Computed values

formula & symmetry & system & functional & remark & theoretical electronic band gap [eV] & observed \\
\hline
rock-salt RbI & - & geometry optimized at the r²SCAN+rVV10 level & G0W0@r2SCAN & - & 6.5 & band gap = 6.1 eV (rocksalt) \\
cesium copper iodide CsCu2I3 & Cmcm & - & vdW-DF2 & - & 1.8 & - \\
Tl3AsSe3 & R3m & geometry optimized at the r²SCAN+rVV10 level & r2SCANh & - & 1.2 & band gap = 1.3 eV \\
sellaite (MgF2) & - & - & MS2 & - & 7.5 & band gap = 12.4 eV (reflectance) \\
PbBrF & P4/nmm & - & r2SCANh & - & 3.6 & - \\
ZnAl2O4 spinel & Fd-3m & on the r2SCAN structure & G0W0@r2SCAN, plus r2SCAN's shift by spin-orbit coupling & - & 7.2 & - \\
zinc indium sulfide Zn3In2S6 & P3m1 & - & revTPSS & - & 0.1 & band gap = 2.74 eV (powder, diffuse reflectance) \\
chalcopyrite CdSiAs2 & - & at the r²SCAN equilibrium geometry & CAM-B3LYP & - & 3.7 & band gap = 1.6 eV (chalcopyrite, 298 K) \\
tetragonal zircon BiVO4 & - & - & B3LYP & - & 4.3 & - \\
chalcopyrite LiGaTe2 & I-42d & - & vdW-DF-cx & - & 1.7 & band gap = 2.31 eV (chalcopyrite) \\
BaPd(IO3)4 & P1 & at the r²SCAN equilibrium geometry & G0W0@r2SCAN & - & 4.1 & band gap = 1.97 eV (UV-vis diffuse reflectance) \\
SnGeS3 & P21/c & - & HSEsol & - & 2.1 & band gap = 2.23 eV \\
defect chalcopyrite CdIn2Te4 & I-4 & geometry optimized at the r²SCAN+rVV10 level & r2SCANh & - & 1.8 & band gap = 1.15 eV (293 K, indirect, unpolarized, optical absorption) \\
alpha-CsCl & Pm-3m & geometry optimized at the r²SCAN+rVV10 level & B3LYP & - & 7.0 & band gap = 8.3 eV (CsCl type, mostly low-temperature values) \\
Ge & - & at the r²SCAN equilibrium geometry & evGW0 & - & 0.8 & - \\
lutetium nitride LuN & Fm-3m & at the r²SCAN equilibrium geometry & DD-r2SCANH with spin-orbit coupling & - & 0.7 & band gap = 1.6 eV (rock-salt) \\
silver palladium oxide Ag2PdO2 & Immm & at the r²SCAN equilibrium geometry & G0W0@r2SCAN & - & 1.0 & - \\
Ba2SmInSe5 & Cmc21 & on the r2SCAN+rVV10 structure & an optimally tuned hybrid & 4f levels left out & 2.5 & - \\
rutile RuO2 & - & - & optB86b-vdW & - & 0.0 & band gap = 0 eV (rutile, metallic, no gap) \\
Bi2Mo2O9 & P21/c & - & HSE06, corrected for spin-orbit coupling & - & 3.7 & band gap = 3.1 eV \\
orthorhombic perovskite LaInO3 & - & - & r2SCANh & - & 4.3 & - \\
γ-Ge3N4 & Fd-3m & on the r2SCAN structure & evGW0 & - & 3.7 & - \\
monoclinic GeP & C2/m & on the r2SCAN+rVV10 structure & evGW0 & - & 1.3 & band gap = 0.9 eV \\
RbSb & P212121 & - & r2SCAN0 & - & 1.9 & band gap = 0.88 eV \\